Computed values

- magnesite (MgCO3) [R-3c], +1.6% biaxial strain in the (10-10) plane: DFT-PBEsol volume 9.5 Å³ per atom [measured: unstrained MgCO3 (R-3c): volume = 9.32 Å³/atom (diffraction)]
- niningerite (MgS): MACE-MPA-0 (machine-learned potential) volume 17.7 Å³ per atom [measured: volume = 17.61 Å³/atom (diffraction)]
- CaMg₂As₂ [P3̄m1, no. 164], at 2 GPa: DFT (LDA) volume 21.7 Å³ per atom [measured: CaMg2As2 (P-3m1) at ambient pressure: volume = 23.26 Å³/atom (diffraction)]
- D022 TiAl₃, -0.8% uniaxial strain along [001]: DFT-PBE volume 15.8 Å³ per atom
- ScAuGe [P63mc], at 10 GPa: DFT-PBEsol volume 16.9 Å³ per atom [measured: ScAuGe (P63mc) at ambient pressure: volume = 18.34 Å³/atom (diffraction)]
- rock-salt TiN, at 2.5 GPa: MEAM (force field) volume 9.5 Å³ per atom [measured: TiN (Fm-3m) at ambient pressure: volume = 9.49 Å³/atom (diffraction)]
- CaNiF3 [Pm-3m]: DFT-PBE volume 13.9 Å³ per atom
- AlPb [P4/mmm, no. 123]: EAM (force field) volume 24.6 Å³ per atom
- TiRhCoAl [P4mm, no. 99]: MACE-MPA-0 (machine-learned potential) volume 13.4 Å³ per atom
- B3 AlAs, at 2 GPa: GFN1-xTB (tight binding) volume 21.1 Å³ per atom [measured: AlAs (F-43m) at ambient pressure: volume = 22.67 Å³/atom (diffraction)]
- ordered Ta₀.₅Nb₀.₅C [P4/mmm, no. 123]: DFT (r2SCAN) volume 11.2 Å³ per atom
- alpha-Sn [Fd-3m], -0.8% uniaxial strain along [110]: DFT-PBEsol volume 34.7 Å³ per atom [measured: unstrained Sn (Fd-3m): volume = 34.19 Å³/atom (diffraction)]